Task: estimate the PET-OMAD-S (machine-learned potential) result for Al2W5 (space group R-3m).
Answer: mean atomic volume 15.4 Å³ per atom

Q: What does r2SCAN meta-GGA give for Sr3N2 (space group P-3m1)?
A: The mean atomic volume is 25.3 Å³ per atom.

Q: What does HSE06+D3(BJ) give for HfZrTiTe5S (space group P1)?
A: The mean atomic volume is 26.2 Å³ per atom.

Q: What does r²SCAN+D4 give for Mg2Hg4Se5S (space group Cm) (+0.75% biaxial strain in the (100) plane)?
A: The mean atomic volume is 27.6 Å³ per atom.

Q: What does DFT (PBEsol) give for La2CoGaSb (space group P4/mmm)?
A: The mean atomic volume is 24.6 Å³ per atom.

Q: What does HSE06 hybrid DFT give for Hf2TiSiC4 (space group P3m1)?
A: The mean atomic volume is 13.7 Å³ per atom.

Task: estimate the DFT-LDA result for InSiTe3 (space group P-31m).
Answer: mean atomic volume 29.8 Å³ per atom

Q: What does SCAN+rVV10 give for CdInAsTe (space group R3m)?
A: The mean atomic volume is 31.1 Å³ per atom.

Q: What does rev-vdW-DF2 give for CaI2 (space group R-3m)?
A: The mean atomic volume is 40.2 Å³ per atom.

Task: estimate the PET-OMat-S (machine-learned potential) result for HfZrV2Ge2 (space group P4mm).
Answer: mean atomic volume 16.8 Å³ per atom

Task: estimate the GFN1-xTB (tight binding) result for diamond-cubic Ge (space group Fd-3m).
Answer: mean atomic volume 24.4 Å³ per atom
When Ge (Fd-3m) is measured, the volume is 22.63 Å³/atom (diffraction).

Q: What does r2SCAN meta-GGA give for La3ZnCdSn2 (space group Imm2)?
A: The mean atomic volume is 29.9 Å³ per atom.